Simulation summary

## AgIr₇ (P4/mmm), -0.5% biaxial strain in the (110) plane
HSE12s+SOC results
N(E) within ~0.2 eV of E_F: 0.668 states/eV per atom
E_strained − E_unstrained: 1.137 meV/atom
average in-plane stress (tensile positive): -2.657 GPa

## CaPdAg (Imma), on the lattice of CaPdCu
rev-vdW-DF2 results
N(E) within ~0.2 eV of E_F: 0.294 states/eV per atom

## CaAuAgGe₂ (I-4m2), on the lattice of CaAuCuGe2
r²SCAN results
N(E) within ~0.2 eV of E_F: 0.252 states/eV per atom

## CuGaZn (P4/nmm)
optB86b-vdW results
N(E) within ~0.2 eV of E_F: 0.330 states/eV per atom

## BaLaCuO₄ (I4mm), +2% biaxial strain in the (001) plane
HSE06 results
remark: doubtful: it relaxed to a cell whose proportions differ from the given one's by over 8%
N(E) within ~0.2 eV of E_F: 0.256 states/eV per atom
E_strained − E_unstrained: 5.228 meV/atom
average in-plane stress (tensile positive): 2.866 GPa

## SRO (I4/mcm), +0.5% biaxial strain in the (110) plane
TASK results
N(E) within ~0.2 eV of E_F: 0.273 states/eV per atom
spin polarisation near the Fermi level: -70.38 %
maximum site-projected spin moment: 1.548 μB
expt.: unstrained SrRuO3 (Pnma): ordered moment 1.4 μB (for Ru, neutron powder diffraction)

## SrIrNiB₂ (I-4m2)
r2SCAN+rVV10 results
N(E) within ~0.2 eV of E_F: 0.331 states/eV per atom

## LaZnSi (P-6m2), +3% biaxial strain in the (0001) plane
r2SCAN-L results
N(E) within ~0.2 eV of E_F: 0.685 states/eV per atom
average Fermi velocity: 3.317 10⁵ m/s
E_strained − E_unstrained: 20.43 meV/atom
average in-plane stress (tensile positive): 5.129 GPa

## CaLuSeS (R3m)
r2SCAN+SOC results
N(E) within ~0.2 eV of E_F: 0.325 states/eV per atom
average Fermi velocity: 6.647 10⁵ m/s

## MnRu₃Ga₂ (P-3m1)
LDA results
N(E) within ~0.2 eV of E_F: 0.590 states/eV per atom
spin polarisation near the Fermi level: 14.43 %
maximum site-projected spin moment: 2.416 μB

## MgZr₃Pt₂AgAl₂ (Amm2)
LDA results
N(E) within ~0.2 eV of E_F: 0.419 states/eV per atom

## Ti₃Mg₂ (R-3m), -2.4% biaxial strain in the (0001) plane
r2SCAN-L results
N(E) within ~0.2 eV of E_F: 1.059 states/eV per atom
spin polarisation near the Fermi level: 1.08 %
maximum site-projected spin moment: 0.806 μB